Calculations on the Ti_Si-V_C associate in 4H-silicon carbide (4H polytype, charge +1, spin 1/2, on the hexagonal site of C and the quasi-cubic site of Si, about Cs symmetry, nucleus: Si with 3 C at 1.86 to 1.87 Å, 2.82 Å from the atom with the most spin) with PBEsol on HSE06 geometries yield a ∫(ρ↑ − ρ↓) dV over the atom's Voronoi cell of 0.162 electrons.
Calculations on purple plague (AuAl2) in Fm-3m (r2SCAN structure) with r2SCAN yield a ρ₀ × λ, isotropic constant electron mean free path of 10.2 ×10⁻¹⁶ Ω m².
Calculations on monoclinic (P21/c) ZrO2 with Ca on 3.12% of the cation sites, compensating vacancies on 1.56% of the O sites and uncompensated vacancies on 1.56% of the O sites (stress-free, one quasi-random Zr31CaO62 cell) with r2SCAN (remark: not checked against measurements) yield a shortest edge length of the pseudo-cubic unit cell of 5.162 Å, an intermediate pseudocubic lattice constant of 5.226 Å and a max(a_pc, b_pc, c_pc) of 5.335 Å.
With RPBE//rev-vdW-DF2, we obtain for SiI4 on a tetragonal MoSi2(110) surface terminated by both Mo and Si atoms (remark: the same calculation in rev-vdW-DF2 missed its lab check on binding energies) a Gibbs adsorption energy within the harmonic approximation at 200 °C and 10 Pa of -0.15 eV, a Gibbs adsorption energy within the harmonic approximation at 300 °C and 10 Pa of 0.12 eV and a Gibbs adsorption energy within the harmonic approximation at 400 °C and 10 Pa of 0.38 eV.
Calculations on a neutral V atom interacting with a second neutral V atom in vacuum (lowest state found, referenced to the free atoms) with scalar-relativistic Hartree-Fock (remark: not checked against measurements) yield a pair interaction energy at an interatomic distance of 0.5 Å of 1004.5 eV, a pair interaction energy at an interatomic distance of 0.6 Å of 532.9 eV, a pair interaction energy at an interatomic distance of 0.7 Å of 287.5 eV, a pair interaction energy at an interatomic distance of 0.8 Å of 164.5 eV, a pair interaction energy at an interatomic distance of 0.9 Å of 98.13 eV and a pair interaction energy at an interatomic distance of 1 Å of 61.33 eV.
With PBEsol (partly with r2SCAN force constants) + T-matrix and Boltzmann transport, we obtain for a Cl_N center in wurtzite gallium nitride (+2 charge state, 1 × 10²⁰ defects per cm³, excluding phonon scattering by free carriers) (remark: the same calculation in r2SCAN missed its lab check on dopants that give free carriers; the defect's scattering is probably a little low) a ⟨τ_ph-def⁻¹⟩ at 1 THz (IFC perturbation only) of 0.062 ns⁻¹, a ⟨τ_ph-def⁻¹⟩ at 1.5 THz (IFC perturbation only) of 0.36 ns⁻¹, a ⟨τ_ph-def⁻¹⟩ at 2 THz (IFC perturbation only) of 1.4 ns⁻¹, a ⟨τ_ph-def⁻¹⟩ at 3 THz (IFC perturbation only) of 41 ns⁻¹, a ⟨τ_ph-def⁻¹⟩ at 4 THz (IFC perturbation only) of 86 ns⁻¹ and a ⟨τ_ph-def⁻¹⟩ at 6 THz (IFC perturbation only) of 66 ns⁻¹.
With RPBE//rev-vdW-DF2, we obtain for adsorbed NH2NH on a molybdenum (110) surface already covered with 1.1 ethylbenzene molecules per square nanometer (1.75 nm² cell, PhEt: ethylbenzene) (remark: the same calculation in rev-vdW-DF2 missed its lab check on clean surfaces) a formation energy relative to NH3(g) and H2(g) of 0.73 eV.
With PBEsol + Kubo-Greenwood, we obtain for randomly placed interstitial N atoms in TiSi2 in Fddd (11.9 per 100 lattice sites, atoms at rest, averaged over directions) (remark: not checked against measurements; a cell changed shape, which a film might not allow) an electrical resistivity in the T → 0 limit of 162 μΩ-cm and a ρ_res/c (c = defect concentration) of 14 μΩ cm per % of sites.
With r2SCAN, we obtain for a Cl_i center in cubic boron arsenide (remark: this charge state isn't settled) a net atomic charge of Cl from Bader analysis, defect charge state 0 of -0.73 e.
Calculations on the H2O* + Cl* → HCl* + OH* step on the (110) surface of NiAl with mixed Al/Ni termination with harmonic transition-state theory on optB88-vdW//rev-vdW-DF2 (remark: the same calculation in rev-vdW-DF2 missed its lab check on barriers) yield a 300 °C reverse rate constant per site at unit coverages, log10(k/s⁻¹) of 11.2.
Calculations on perovskite-phase CaTiO3 with Ta occupying 1 of the Ti sites and N occupying 1 of the O sites in 8 formula units (lowest-energy configuration found, zero stress, space group P1, pseudocubic axes with a ≤ b ≤ c) with r2SCAN+rVV10 (remark: this method missed its lab check; functionals disagree on how polar it is; the cell is polar, so this may be a frozen ferroelectric's response) yield a polar soft-mode frequency ω_SM along a of 64 cm⁻¹, a soft-mode frequency along the b axis of 64 cm⁻¹, a soft TO mode frequency for E ∥ c of 80 cm⁻¹, a relative contribution of the soft mode to the lattice dielectric constant along a of 0.17, a soft-mode dielectric strength normalised to the sum over all polar phonons (E ∥ b) of 0.47 and a fractional soft-mode contribution to ε_ion along c of 0.46.
With r2SCAN-D4//ωB97X-D3(BJ), we obtain for the gas-phase ion-pair formation e⁻ + InMe(OH2) → InMe⁻ + H2O⁺ + e⁻ (remark: not checked against measurements) a thermochemical threshold at 0 K of 12.32 eV.
With transition-state theory with Eckart tunneling on ωB97M-V//ωB97X-D3(BJ), we obtain for the homogeneous gas reaction SiH2(CH3)2 + OH → SiH2(CH2)(CH3) + H2O (abstraction route) a high-pressure-limit log₁₀(reaction efficiency per collision) at 100 °C of -3.6, a high-pressure-limit log₁₀(reaction efficiency per collision) at 200 °C of -3.5, a high-pressure-limit log₁₀(reaction efficiency per collision) at 300 °C of -3.4 and a high-pressure-limit log₁₀(reaction efficiency per collision) at 400 °C of -3.3.
Calculations on Ir6Sn5B2 in P-62m (r2SCAN structure) with PBEsol + Boltzmann transport with a constant mean free path (remark: the same calculation in r2SCAN missed its lab check) yield a low-field ordinary Hall constant at 295 K for a field applied along the a direction (positive if hole-like) of 1.57 ×10⁻¹⁰ m³/C, an ordinary part of the weak-field Hall coefficient at 295 K for H//c (R_H < 0 if electron-like) of 0.150 ×10⁻¹⁰ m³/C and a direction-averaged initial slope dρ_H/dB of the ordinary Hall resistivity at 295 K (negative if electron-like) of 1.10 ×10⁻¹⁰ m³/C.
With ωB97X-D3(BJ), we obtain for gaseous BMe(OMe)2 (name: dimethoxy(methyl)borane) a center–ligand internuclear distance R(B–C) of 1.578 Å, a center–ligand internuclear distance R(B–O) of 1.365 Å, a smallest C–B–O bond angle of 119 °, a largest carbon–boron–oxygen bond angle of 124 ° and an O-B-O bond angle of 117 °.
With rev-vdW-DF2//r2SCAN+rVV10, we obtain for the reaction O-H* + AlMe2(OiPr) → O-AlMe2* + iPrOH (AlMe2(OiPr) = isopropoxodimethylaluminium) on amorphous HfO2 with 6.7 OH per nm² (1.19 nm² cell) (remark: r2SCAN+rVV10 missed its lab check on barriers; includes a rearrangement of the surface; one patch of a glass that a learned potential made) an activation barrier relative to the adsorbed state of 0.30 eV.
Calculations on gallium oxide (Ga2O3) in C2/m (isostructural with β-Ga2O3, a > c > b, 104° between a and c, [101] tensile strain under uniaxial stress conditions) with r2SCAN (remark: this method missed its lab check) yield an ideal tensile strength σ_ideal at the first Cauchy stress maximum of 12.6 GPa and an ideal strength normalized by Young's modulus of 0.084.
With r2SCAN, we obtain for an O atom (bonded to 1 In, 1 Ga and 1 Zn; 3.18 Å from the defect) at an O vacancy (charge +2; the missing O was bonded to 3 In and 1 Zn; nearest metals In at 2.2 Å, In at 2.3 Å, In at 2.6 Å, Zn at 2.7 Å and Ga at 3.1 Å) in a-InGaZnO4 model prepared by cooling at 3 K/ps (remark: not checked against measurements; a learned potential made the glass; without the cell's charged background, about 0.2 eV higher per unit of positive charge; with the core hole its sign may differ) an initial-state O 1s binding energy relative to the average for oxygen in the defect-free film of -0.14 eV and an initial-state O 1s core-level binding energy shift relative to the same atom in the defect-free structure of 0.01 eV.
Calculations on the gas-phase ion-pair formation e⁻ + WOBr2 → WOBr⁺ + Br⁻ + e⁻ with r2SCAN-D4//ωB97X-D3(BJ) (remark: not checked against measurements; a ground state's spin is unsure) yield a thermochemical threshold at 0 K of 9.15 eV.
With PBEsol on rescaled r2SCAN geometries, we obtain for a freestanding [0001]-oriented nanowire, 0.96 nm in diameter, of molybdenum phosphide (MoP) in P-6m2 (16-atom Mo8P8 repeat unit) (remark: this method missed its lab check on elements' work functions) a workfunction ϕ of 4.49 eV.
With r2SCAN-D4//ωB97X-D3(BJ), we obtain for the gas-phase dissociative ionization e⁻ + B(NH2)2 → B(NH2)⁺ + NH2 + 2 e⁻ (remark: not checked against measurements) a thermochemical threshold at 0 K of 12.79 eV.
With rev-vdW-DF2, we obtain for cyclo[CH2CH2CH2CH2CH2CH2CHCH] adsorbed on Rh(211) a change in zero-point vibrational energy (ZPVE) upon adsorption of -0.02 eV, a net Bader charge of the adsorbate of -0.02 e, a ΔΦ upon adsorption (1 adsorbate per 1.07 nm²) of -0.86 eV and a harmonic ν_max of the adsorbate of 3002 cm⁻¹.
With r2SCAN, we obtain for an O atom (bonded to 2 In and 2 Zn; 2.11 Å from the defect) at an O vacancy holding two H (charge +2; as one H on metal and a hydroxyl; the missing O was bonded to 1 In and 3 Zn; nearest metals Zn at 2.0 Å, Zn at 2.3 Å, Zn at 2.4 Å, In at 2.4 Å and Zn at 3.2 Å) in amorphous In-Zn-O with In:Zn = 1:3 (remark: not checked against measurements; a learned potential made the glass; without the cell's charged background, about 0.2 eV higher per unit of positive charge; with the core hole its sign may differ) an initial-state O 1s binding energy relative to the average for oxygen in the defect-free film of 0.13 eV and an initial-state O 1s core-level binding energy shift relative to the same atom in the defect-free structure of 0.14 eV.
With r2SCAN, we obtain for a Hf_Cu center in copper (Cu) in Fm-3m (remark: not checked against measurements) an E_sol(Hf) vs. bulk Hf of 0.33 eV.
Calculations on an O vacancy near the interface of amorphous Al2O3 on amorphous InGaZnO4 (0.2 Å into the amorphous InGaZnO4 from interface 1, total charge +1, reaction: H in the O vacancy → the vacancy + H on a nearby anion) with HSE06 (remark: one path at one site in one model; the products have a lower arrangement; not checked against measurements) yield a reverse barrier of 1.24 eV and a reaction energy, ΔE of 0.45 eV.
Calculations on the reaction Si-O + HCl → Si-Cl + H-O of one molecule with one Si-O bond in phosphosilicate glass with one P to eight Si (modelled as Si32P4O74) (at one 1.63 Å bond picked for a low product, with the attacked Si bonded to 4 O, and the leaving O to 2 Si at an angle of 137° to the bond) with r2SCAN on r2SCAN+rVV10 geometries (remark: the same calculation in r2SCAN+rVV10 missed its lab check on reaction energies; the glass is a bond-switching model) yield an energy of reaction from the separated gas molecule and glass, negative when energetically favored of -0.02 eV.
Calculations on a Pt_Si center in dinickel silicide (Ni2Si) in Pnma with r2SCAN (remark: not checked against measurements) yield a ΔE_f relative to the most stable Pt site (Ni-rich limit set by E_f = 0 for a native defect) of 0.18 eV, a ΔE_f relative to the most stable Pt site (Si-rich limit set by E_f = 0 for a native defect) of 3.53 eV and a formation energy relative to the most stable Pt site, at the midpoint of the chemical potential range of 1.85 eV.
Calculations on LiPdAl2 in Fm-3m with r2SCAN yield a lattice parameter a of 6.064 Å. Measurements on it find a = 6.046 Å (diffraction).
Calculations on gaseous RuH(PF3)2 (name: hydridobis(trifluorophosphine)ruthenium) with ωB97M-V//ωB97X-D3(BJ) (remark: not checked against measurements) yield a vertical ionization potential of 7.70 eV, an adiabatic ionization energy of 7.11 eV, an electron affinity at the fixed neutral geometry of 1.47 eV, an adiabatic electron affinity (EA_a) of 2.16 eV and a VDE of the anion of 2.89 eV.
Calculations on F⁻-induced Si-O bond rupture with NH4⁺ present in the Si(OSiH3)3-OH cluster model of SiO2 in aqueous media (reactants plus 3 explicit H2O, preformed etchant complex conc. 1 M, associative mechanism) with PBE0-D3(BJ)/SMD//B3LYP-D4 (remark: this method missed its lab check; in ωB97M-V/SMD it lies below a neighboring minimum, so is no barrier from that side; a structure keeps a stray imaginary mode) yield a TS2 free energy referenced to the free reactants (H-transfer step, T = 25 °C) of 47.2 kJ/mol.
With scalar-relativistic r2SCAN, we obtain for an isolated Ge⁰–I⁰ atom pair (lowest state found, referenced to the free atoms) (remark: not checked against measurements) a pair interaction energy at an interatomic distance of 1.3 Å of 54.50 eV, a pair interaction energy at an interatomic distance of 1.4 Å of 36.19 eV, a pair interaction energy at an interatomic distance of 1.5 Å of 23.57 eV, a pair interaction energy at an interatomic distance of 1.6 Å of 14.81 eV, a pair interaction energy at an interatomic distance of 1.8 Å of 4.505 eV and a pair interaction energy at an interatomic distance of 2 Å of -0.324 eV.
With r2SCAN-D4/SMD//B3LYP-D4 with no outer waters, we obtain for the aqueous conversion of [In(C2H3N3)2(H2O)4]³⁺ (octahedral, singlet, ligand bound by 2 ring N, protonated at ring N ×2) to [In(C2H3N3)2(H2O)5]³⁺ (pentagonal bipyramidal, singlet, ligand bound by 2 ring N, protonated at ring N ×2) (balanced by liquid water; ligand, in any protonation state: 1,2,4-triazole) (remark: not checked against measurements) a standard ΔG at 25 °C of 0.5 kJ/mol.